DFT (r2SCAN) predicts that hexagonal AlPd₂Y [P6₃/mmc, No. 194] (at 9 GPa) has a lowest optical-branch frequency at the BZ center (negative for an imaginary mode) of 84.16 cm-1.
DFT (r2SCAN) gives hexagonal NbSe [P6₃/mmc, No. 194] a lowest optical-branch frequency at the BZ center (negative for an imaginary mode) of 131.3 cm-1.
hybrid DFT (HSE06) predicts that monoclinic Cd₄S₃Te [Cm, No. 8] (-1.5% [100] uniaxial strain) has a lowest optical-branch frequency at the BZ center (negative for an imaginary mode) of 34.13 cm-1.
PBEsol+D3(BJ) gives tetragonal SrCs₂F₄ [I4/mmm, No. 139] (biaxial ε∥ = -1%, (001) plane) a lowest optical-branch frequency at the BZ center (negative for an imaginary mode) of 37.72 cm-1.
PET-OMAD-S (machine-learned potential) gives cubic AuCaSrSb [F-43m, No. 216] a lowest optical-branch frequency at the BZ center (negative for an imaginary mode) of 44.69 cm-1.
DFT (PBEsol) gives tetragonal ZnRu₂P [P4/mmm, No. 123] a lowest optical-branch frequency at the BZ center (negative for an imaginary mode) of 77.03 cm-1.
hybrid DFT (HSE06) gives cubic SnIrHf [F-43m, No. 216] a lowest optical-branch frequency at the BZ center (negative for an imaginary mode) of 128.7 cm-1.
PET-OMAD-S+D3(BJ) (machine-learned potential) predicts that BiSbTe3 [P2/m] (at 1.5 GPa) has a lowest optical-branch frequency at the BZ center (negative for an imaginary mode) of 44.08 cm-1.
DFT (PBEsol) predicts that hcp Ni [P63/mmc] has a lowest optical-branch frequency at the BZ center (negative for an imaginary mode) of 144.3 cm-1.
rVV10 gives trigonal Ge₂NiH₆ [P-3m1, No. 164] a lowest optical-branch frequency at the BZ center (negative for an imaginary mode) of 49.12 cm-1.
DFT (PBEsol) predicts that tetragonal Al₅As₄Sb [I-4, No. 82] (-0.8% [001] uniaxial strain) has a lowest optical-branch frequency at the BZ center (negative for an imaginary mode) of 94.04 cm-1, a Tr(κL)/3 at 300 K of 35.99 W m-1 K-1, a lattice contribution to the thermal conductivity normal to the c axis at 300 K of 36.66 W m-1 K-1, a lattice contribution to the c-axis thermal conductivity at 300 K of 34.67 W m-1 K-1 and an average κL at 300 K (isotopically pure) of 36.31 W m-1 K-1.
DFT (r2SCAN) gives orthorhombic Zn₇CdSe₂Te₆ [Pmm2, No. 25] ((010) biaxial strain, ε∥ = +1.6%, ε⊥ = 0) a lowest optical-branch frequency at the BZ center (negative for an imaginary mode) of 34.13 cm-1, a relative permittivity εr (electronic contribution, averaged over directions) of 7.617 and an isotropically averaged refractive index n(λ → ∞) of 2.760.
DFT (r2SCAN) gives TiWVC3 [P3m1] (+1% biaxial strain in the (10-10) plane, other dimensions held) a lowest optical-branch frequency at the BZ center (negative for an imaginary mode) of 92.64 cm-1.
DFT (PBEsol) gives HfZrMn4 [F-43m] (-0.5% uniaxial strain along [110]) a lowest optical-branch frequency at the BZ center (negative for an imaginary mode) of 132.2 cm-1.
DFT-LDA gives rhombohedral Ge₂InSbSe₅ [R3m, No. 160] a lowest optical-branch frequency at the BZ center (negative for an imaginary mode) of 27.32 cm-1.
hybrid DFT (HSE06) gives rhombohedral Zn₄CdSeTe₄ [R3m, No. 160] (biaxial ε∥ = -2.4%, (10-10) plane) a lowest optical-branch frequency at the BZ center (negative for an imaginary mode) of 25.19 cm-1.
PET-MAD-S 1.6+D3(BJ) (machine-learned potential) gives tetragonal ZnAgCuSiSe₄ [I-4, No. 82] a lowest optical-branch frequency at the BZ center (negative for an imaginary mode) of 45.56 cm-1.
DFT (PBEsol) predicts that ZnCdTe2 [Pmc21] has a lowest optical-branch frequency at the BZ center (negative for an imaginary mode) of 29.62 cm-1, a Tr(κL)/3 at 300 K of 5.415 W m-1 K-1 and an average κL at 300 K (isotopically pure) of 5.515 W m-1 K-1. As measured, Cd0.5Zn0.5Te (alloy, F-43m) has a thermal conductivity of 2.473 W/(m K) (295 K, photopyroelectric diffusivity and effusivity).
CHGNet 0.3.0 (machine-learned potential) predicts that tetragonal PdMoNb [P4/nmm, No. 129] (biaxial ε∥ = -1%, (001) plane) has a lowest optical-branch frequency at the BZ center (negative for an imaginary mode) of 56.04 cm-1.
PET-OMat-S (machine-learned potential) predicts that tetragonal ZnAgBa₄ [P4/mmm, No. 123] has a lowest optical-branch frequency at the BZ center (negative for an imaginary mode) of 20.07 cm-1.
DFT-LDA predicts that trigonal GaHgSTe [P-3m1, No. 164] has a lowest optical-branch frequency at the BZ center (negative for an imaginary mode) of 13.11 cm-1.
DFT (r2SCAN) gives orthorhombic PbSnGe₄ [Imm2, No. 44] (under +4.5% shear between [010] and [100]) a lowest optical-branch frequency at the BZ center (negative for an imaginary mode) of 34.85 cm-1.
r²SCAN+D3(BJ) predicts that orthorhombic Ca₂CO₄ [Pnma, No. 62] has a lowest optical-branch frequency at the BZ center (negative for an imaginary mode) of 58.78 cm-1, a relative permittivity εr (electronic contribution, averaged over directions) of 2.987 and an isotropically averaged refractive index n(λ → ∞) of 1.728.
PET-MAD-S 1.6 (machine-learned potential) gives tetragonal ZnCd₄SeTe₄ [I-4m2, No. 119] (biaxial ε∥ = -0.75%, (001) plane) a lowest optical-branch frequency at the BZ center (negative for an imaginary mode) of 30.21 cm-1.